Simulation summary

Crystal	Symmetry	Functional	Result	experiment
Cu6SnTeSe4S4	Imm2	optB88-vdW	density of states within about 0.4 eV of the Fermi level 0.472 states/eV per atom	-
Mn2LaGe2	Fmmm	LDA	density of states within about 0.4 eV of the Fermi level 1.041 states/eV per atom; spin polarisation near the Fermi level -16.82 %; largest spin moment on one atom 2.407 μB	Mn2LaGe2 (I4/mmm): ordered moment = 3.13 μB (for Mn, roughly, the total of in-plane spiral and ferromagnetic components, at 28 K, by neutron diffraction, on a powder)